Calculated properties

Task: estimate the PET-MAD-S 1.6 (machine-learned potential) result for ScAgCsFrCl6 (F-43m).
Answer: lowest optical-branch frequency at the BZ center (negative for an imaginary mode) 47.59 cm⁻¹

Q: What does r2SCAN meta-GGA give for AuLaO (P4/nmm)?
A: The lowest optical-branch frequency at the BZ center (negative for an imaginary mode) is 41.02 cm⁻¹.

Q: What does r²SCAN+D3(BJ) give for seleninyl difluoride (SeOF2) (Pca21)?
A: The b lattice parameter is 7.453 angstrom, the c-axis lattice parameter is 6.122 angstrom, the ρ is 3.496 g/cm^3 and the average distance from each atom to its closest neighbor is 1.679 angstrom.
In the lab, it shows a = 5.65, b = 7.46, c = 6.24 Å (diffraction, on the paper's own axes).

Q: What does optPBE-vdW give for YCaSeS (R3m) (remark: without LO-TO splitting)?
A: The highest optical phonon frequency at Γ is 268 cm⁻¹.

Q: What does DFT (PBEsol) give for CoRhMo2 (Pmmm) (+1.2% [001] uniaxial strain) (remark: without LO-TO splitting)?
A: The highest optical phonon frequency at Γ is 231 cm⁻¹.

Q: What does DFT (PBEsol) give for AgScSe2 (R3m) (+3% [0001] uniaxial strain)?
A: The ΔE vs. the undeformed cell is 6.137 meV atom⁻¹ and the stress along the uniaxial loading direction (positive for tension) is 2.903 GPa.

Task: estimate the rVV10 result for YLa3TeSe3At4 (Cm).
Answer: volume 39.4 Å3/atom

Q: What does RPA@r²SCAN give for Be5Cu (F-43m)?
A: The E_form is -0.05 eV/atom.

Task: estimate the r2SCAN meta-GGA result for WO2 (Fm-3m).
Answer: lowest optical-branch frequency at the BZ center (negative for an imaginary mode) -226.7 cm⁻¹

Q: What does OFR2 give for ZnPdY4 (P4/mmm)?
A: The electronic DOS in a window of about ±0.2 eV centered on the Fermi energy is 1.127 states/eV per atom.

Task: estimate the DFT (PBEsol) result for GaZn3ScSe6 (R3m) (remark: without LO-TO splitting).
Answer: highest optical phonon frequency at Γ 290 cm⁻¹

Task: estimate the DFT (PBEsol) result for Fe2ErSi2 (I4/mmm) (-1% equibiaxial strain in (001)).
Answer: volume 14.2 Å3/atom

Q: What does HSE06 hybrid DFT give for Ga4InAgS4Se4 (P-42m) (+0.75% [110]/[001] shear strain)?
A: The calculated direct gap Eg,dir is 1.673 eV, the ΔE vs. the undeformed cell is 0.082 meV atom⁻¹ and the tangential stress is 0.142 GPa.

Q: What does HSE06 hybrid DFT give for Zr3S4Te2 (P-3m1)?
A: The electronic DOS in a window of about ±0.2 eV centered on the Fermi energy is 0.130 states/eV per atom.

Q: What does G0W0+BSE give for Be2PN3 (Cmc21)?
A: The refractive index at λ = 589 nm from the Bethe–Salpeter equation is 2.126.

Q: What does DFT (PBEsol) give for MgCdSnSeS2 (Cm) (remark: doubtful)?
A: The ⟨ε∞⟩ is 12.43 and the n∞ (orientational average) is 3.525.

Q: What does r²SCAN+rVV10 give for NiAgIn4 (P4/mmm)?
A: The volume is 21.2 Å3/atom.

Task: estimate the evGW0@r²SCAN result for In3Na2Br5 (C2/m).
Answer: calculated direct gap Eg,dir 3.413 eV

Q: What does r2SCAN meta-GGA give for RuMnYP2 (I-4m2)?
A: The volume is 15.0 Å3/atom.

Task: estimate the MACE-MPA-0 (machine-learned potential) result for ordered LiBaP0.5As0.5 (P-6m2).
Answer: E_form -0.94 eV/atom

Q: What does PET-OMat-S (machine-learned potential) give for Al2Ru3Ti (Cmmm) (remark: without LO-TO splitting)?
A: The highest optical phonon frequency at Γ is 327 cm⁻¹.

Q: What does DFT (PBEsol) give for ordered Mg0.25Cd0.25Zn0.5 (I-4m2) (remark: without LO-TO splitting)?
A: The highest optical phonon frequency at Γ is 240 cm⁻¹.

Q: What does DFT (PBEsol) give for GaNb5 (P2/m) (remark: doubtful: it relaxed to a cell whose proportions differ from the given one's by over 8%)?
A: The compression modulus is 177 GPa.

Task: estimate the HSE06 hybrid DFT result for TbAgTe2 (P-421m).
Answer: magnetic moment per atom 0.00 μB/atom

Q: What does PET-OMat-S (machine-learned potential) give for SnCr2 (I4/mmm)?
A: The GH is 55.55 GPa, the E_Hill is 142.2 GPa, the second-order elastic constant C11 is 192.1 GPa, the second-order elastic constant C12 is 85.18 GPa, the second-order elastic constant C13 is 70.15 GPa and the second-order elastic constant C33 is 148.3 GPa.

Q: What does DFT (PBEsol) give for TaIr (Pnma) (remark: without LO-TO splitting)?
A: The highest optical phonon frequency at Γ is 193 cm⁻¹.

Q: What does PBE0 give for Mg3CaAsSe2Cl (Immm)?
A: The volume is 22.3 Å3/atom.

Q: What does r²SCAN+D3(BJ) give for lithium zinc chloride (Li2ZnCl4) (P-42m)?
A: The static k value is 4.6.

Q: What does DFT (PBEsol) give for ordered GeS0.8Te0.2 (I-4m2)?
A: The ρ is 4.840 g/cm^3, the average distance from each atom to its closest neighbor is 2.552 angstrom, the unit-cell parameter a is 4.870 angstrom, the c-axis lattice parameter is 17.91 angstrom and the avg. NN distance at the Ge site (4 neighbors) is 2.615 angstrom.

Q: What does PET-OMAD-S (machine-learned potential) give for LaCaAsSe (R3m)?
A: The E_form is -1.68 eV/atom.

Task: estimate the HSEsol result for ZnBe2Se2Te (I-4m2).
Answer: calculated bandgap energy 2.87 eV

Task: estimate the PET-OMAD-S (machine-learned potential) result for Cu2GeS2Se (Imm2).
Answer: lowest optical-branch frequency at the BZ center (negative for an imaginary mode) 66.15 cm⁻¹